First-principles data

[DFT (LDA)] hexagonal Ge in No. 194 (remark: doubtful): average band velocity magnitude at EF = 12.30 10⁵ m/s
[DFT-r2SCAN] Be2Pd3 in Fmmm: mean atomic volume = 12 Å^3/atom
[r2SCAN+D4] hexagonal CaCuP in No. 194, +1% biaxial strain in the (0001) plane (remark: doubtful: the gap is so narrow that the bands may be crossed or inverted): calculated Eg^dir = 1.125 eV
[DFT-r2SCAN] monoclinic BaBiO₃ in No. 12, +0.5% uniaxial strain along [010]: strain energy Es = 0.186 meV per atom, σ (uniaxial, tension positive) = 0.732 GPa
[WC] rhombohedral ZrMoN₂ in No. 166: average DOS within approximately ±0.2 eV of the Fermi level = 0.527 states/eV per atom, average band velocity magnitude at EF = 4.874 10⁵ m/s
[DFT-PBE] orthorhombic Ta₂O₅ in No. 65, +3% uniaxial strain along [001]: a-axis lattice constant = 3.860 Å, lattice constant b = 13.13 Å, c = 4.006 Å, crystal density = 7.229 g/cm³, avg. NN distance rNN = 1.963 Å, shortest bond length from Ta to its first coordination sphere = 1.911 Å [expt.: unstrained Ta2O5 (phase not stated): density 8.2 g/cm³ (printed as specific gravity)]
[DFT-r2SCAN] K3Sb2Cl9 in P321, +1.5% biaxial strain in the (0001) plane: directionally averaged hole effective mass (harmonic mean) = 0.786 m₀, strain energy Es = 0.142 meV per atom, average in-plane stress (tensile positive) = 0.163 GPa
[DFT-PBEsol] trigonal InBN₂ in No. 156: electron effective mass m* = 0.18 m₀
[AM05] CdCuS2 in P3m1: calculated bandgap energy = 0.0 eV
[PBE0@PBE] Al2AsP in P-4m2, -1.5% uniaxial strain along [001]: calculated Eg^dir = 2.617 eV
[DFT-PBEsol] monoclinic ordered Sn₀.₅Si₀.₅O₂ in No. 4: electron effective mass m* = 0.59 m₀
[SevenNet-0 (machine-learned potential)] monoclinic PtPd₂NiSi₄ in No. 6, +2% biaxial strain in the (010) plane: strain energy Es = 2.718 meV per atom, average in-plane stress (tensile positive) = 1.613 GPa
[DFT-r2SCAN] orthorhombic ZrTi₂O₆ in No. 21, at 1.5 GPa: mean atomic volume = 21 Å^3/atom
[DFT-PBE] cubic Mg₃PCl₃ in No. 221 (remark: doubtful): directionally averaged hole effective mass (harmonic mean) = 0.677 m₀
[DFT-PBE] orthorhombic ordered Zr₀.₅Ti₀.₅Pb in No. 51, +3% uniaxial strain along [100] (remark: doubtful): mean atomic volume = 23 Å^3/atom
[DFT-r2SCAN] monoclinic HfNbN₂ in No. 8, +2% biaxial strain in the (001) plane, other dimensions held: average DOS within approximately ±0.4 eV of the Fermi level = 0.338 states/eV per atom, strain energy Es = 18.25 meV per atom, average in-plane stress (tensile positive) = 12.75 GPa
[revTPSS] orthorhombic PtNiGeSi in No. 31 (remark: doubtful: it includes the strain energy of another functional's geometry): heat of formation = -0.5 eV atom⁻¹
[DFT-PBEsol] Rb4RhAuC4 in P-3m1: electron effective mass m* = 0.30 m₀
[DFT (LDA)] rhombohedral CaAl₂HfO₆ in No. 155: electron effective mass m* = 0.69 m₀
[PBE+D3(BJ)] trigonal Mo₂S₂SeTe in No. 156, -1.2% biaxial strain in the (0001) plane: calculated bandgap energy = 0.4 eV
[DFT-HSE06] SrPbZr2O6 in Pmm2, +0.8% biaxial strain in the (010) plane: calculated bandgap energy = 4.7 eV
[MACE-MPA-0 (machine-learned potential)] rhombohedral AuAl in No. 166: mean atomic volume = 18 Å^3/atom
[DFT (LDA)] InGaN2 in P-4m2, +1% biaxial strain in the (001) plane, other dimensions held: calculated Eg^dir = 0.317 eV [expt.: In0.5Ga0.5N (alloy, wurtzite, P63mc): band gap 1.75 eV (film, 295 K, optical absorption)]
[DFT-PBE] rhombohedral ZnSnN₂ in No. 160 (remark: without LO-TO splitting): maximum zone-center phonon frequency (no LO-TO splitting) = 602 1/cm
[HSE06@PBE] CuPt-ordered In₀.₅Ga₀.₅P: calculated bandgap energy = 1.5 eV [expt.: band gap 1.85 eV (CuPt-ordered, 298 K, ordered alloy, smallest gap observed)]
[PET-OMat-S (machine-learned potential)] ilmenite-type ZnTiO3 in R-3: mean atomic volume = 11 Å^3/atom
[PET-OMAD-S+D3(BJ) (machine-learned potential)] CdHg2SeTe2 in P3m1, +5.4% shear strain between [1-100] and [11-20] (remark: without LO-TO splitting): maximum zone-center phonon frequency (no LO-TO splitting) = 168 1/cm
[DFT-r2SCAN] cubic NbW in No. 221: average DOS within approximately ±0.2 eV of the Fermi level = 0.614 states/eV per atom, average band velocity magnitude at EF = 7.837 10⁵ m/s, polycrystalline shear modulus in the Voigt-Reuss-Hill approximation = 72.06 GPa, E_VRH = 196.8 GPa, elastic stiffness coefficient c11 = 380.6 GPa, elastic stiffness coefficient c12 = 174.5 GPa
[MACE-MPA-0+D3(BJ) (machine-learned potential)] HgZn3S2Se2 in Amm2, -1% biaxial strain in the (010) plane: mean atomic volume = 22 Å^3/atom
[PET-MAD-S 1.6 (machine-learned potential)] trigonal Ta₅VC₆ in No. 164: mean atomic volume = 11 Å^3/atom
[DFT (LDA)] trigonal Nb₂SSe₂Te in No. 156, +1% biaxial strain in the (0001) plane: average DOS within approximately ±0.2 eV of the Fermi level = 0.968 states/eV per atom
[DFT-PBEsol] CdHgSTe in R3m, at 1.5 GPa: a-axis lattice constant = 4.322 Å, c = 21.28 Å, crystal density = 6.841 g/cm³, avg. NN distance rNN = 2.575 Å, shortest bond length from Hg to its first coordination sphere = 2.592 Å, largest Hg–ligand distance in the first coordination shell = 2.783 Å